Calculations on scheelite-type EuWO4 with RPBE yield a computed minimum direct energy gap of 0.30 eV.
With revPBE+D3, we obtain for H3PO4 (P21/c) a formation energy from the elements of -1.45 eV atom⁻¹. When it is measured, the formation enthalpy is -1286 kJ/mol (298 K).
With optB86b-vdW, we obtain for Bi2Fe4O9 (Pbam) a volume per atom of 13.4 Å3/atom. As measured, Bi2Fe4O9 (Pbam) has a volume of 13.43 Å³/atom (diffraction).
Calculations on (NH4)6Sb4(SO4)3F12 (P3) with r²SCAN0 yield a volume per atom of 10.2 Å3/atom.